{"compound": "WPtHg", "space_group": "P4/nmm", "method": "DFT-r2SCAN", "remark": "without LO-TO splitting", "highest phonon wavenumber at q = 0 (without LO–TO splitting) [cm^-1]": 213}
{"compound": "SrMg2PtGa", "space_group": "I4mm", "method": "DFT-PBEsol", "ΔEf [eV per atom]": -0.54}
{"compound": "TeO3", "space_group": "Pnna", "experimental value": "TeO3 (VF3-type rhombohedral (phase I, beta-TeO3), R-3c): band gap 3.25 eV (powder)", "method": "TPSSh", "calculated band gap [eV]": 2.70}
{"compound": "In2GaAl3P6", "space_group": "C222", "method": "DFT-r2SCAN", "me* [m_0]": 0.42}
{"compound": "In2Si2O7", "space_group": "C2/m", "system": "-2.4% uniaxial strain along [010]", "method": "DFT-HSE06", "calculated band gap [eV]": 4.76}
{"compound": "Ca6S5Se", "space_group": "C2/m", "system": "-3% uniaxial strain along [100]", "method": "HISS", "calculated band gap [eV]": 3.62}
{"compound": "Y2ZnIn", "space_group": "P4/mmm", "method": "HISS", "average DOS within approximately ±0.2 eV of the Fermi level [states/eV per atom]": 0.488, "average Fermi velocity [10⁵ m/s]": 5.100, "isotropic shear modulus μ (Hill approximation) [GPa]": 41.86, "polycrystalline Young's modulus (Hill) [GPa]": 103.2, "C11 [GPa]": 94.59, "C12 [GPa]": 47.49}
{"compound": "V5Au", "space_group": "Cmmm", "method": "DFT-HSE06", "average volume per atom [Å³ per atom]": 13.7}
{"compound": "Li4CaP2", "space_group": "R-3m", "method": "DFT-HSE06", "calculated lowest direct bandgap [eV]": 2.819}
{"compound": "NaAlS2", "space_group": "R3m", "method": "DFT-PBEsol", "average volume per atom [Å³ per atom]": 17.9}
{"compound": "Ti3Te2", "space_group": "I4/mmm", "method": "optPBE-vdW", "remark": "without LO-TO splitting", "highest phonon wavenumber at q = 0 (without LO–TO splitting) [cm^-1]": 276}
{"compound": "A15 Ti3Ir", "space_group": "Pm-3n", "system": "+3.6% biaxial strain in the (001) plane", "experimental value": "unstrained Ti3Ir (Pm-3n): volume 15.64 Å³/atom (diffraction)", "method": "r2SCAN+D3(BJ)-ATM", "average volume per atom [Å³ per atom]": 15.7}
{"compound": "NaMgBN2", "space_group": "I-4m2", "method": "DFT-PBEsol", "average volume per atom [Å³ per atom]": 14.8}
{"compound": "HgPbS2", "space_group": "P-4m2", "method": "PET-OMAD-S (machine-learned potential)", "average volume per atom [Å³ per atom]": 29.7}
{"compound": "ZrTiVN3", "space_group": "Imm2", "method": "MACE-MPA-0 (machine-learned potential)", "isotropic shear modulus μ (Hill approximation) [GPa]": 95.76, "polycrystalline Young's modulus (Hill) [GPa]": 253.1, "ν_VRH": 0.321, "polycrystalline longitudinal elastic wave velocity vl [km s⁻¹]": 7.627, "polycrystalline transverse sound velocity [km s⁻¹]": 3.914, "θD from elastic constants [K]": 600.4}
{"compound": "SrIn2", "space_group": "P4/nmm", "method": "OFR2", "average DOS within approximately ±0.2 eV of the Fermi level [states/eV per atom]": 0.279}
{"compound": "Ta2Ru2CN3", "space_group": "Pmm2", "method": "AM05", "average DOS within approximately ±0.2 eV of the Fermi level [states/eV per atom]": 0.500}
{"compound": "CsSrAs", "space_group": "P4/nmm", "method": "DFT-PBEsol", "ΔEf [eV per atom]": -0.82}
{"compound": "ZnGa2S2Te2", "space_group": "C2", "method": "DFT-HSE06", "bulk modulus K [GPa]": 40}
{"compound": "Cs4K2Rb2SeS3", "space_group": "Fmm2", "method": "DFT-PBEsol", "bulk modulus K [GPa]": 16}
{"compound": "Mg2CdZnTe4", "space_group": "P-4m2", "system": "+3% biaxial strain in the (110) plane", "method": "DFT-r2SCAN", "unit-cell edge length a [Å]": 4.501, "unit cell dimension c [Å]": 13.23, "ρ_calc [g/cm^3]": 4.575, "average distance from each atom to its closest neighbor [Å]": 2.774, "minimum first-shell distance around Mg [Å]": 2.807, "longest center-to-vertex distance in the Mg coordination polyhedron [Å]": 2.815}
{"compound": "Lu3Y2GaN6", "space_group": "P-6m2", "method": "DFT-r2SCAN", "remark": "doubtful", "me* [m_0]": 0.36}
{"compound": "MgZnO2", "space_group": "R-3m", "experimental value": "MgZnO2 (alloy, P63mc): band gap 4.5 eV (film)", "method": "RS-DDH", "calculated lowest direct bandgap [eV]": 5.536}
{"compound": "WMo2S2Se4", "space_group": "Cm", "system": "+1.2% uniaxial strain along [010]", "method": "r2SCAN+D3(BJ)", "longest center-to-vertex distance in the Se coordination polyhedron [Å]": 2.534, "mean strain normal to the load axis [%]": -0.277}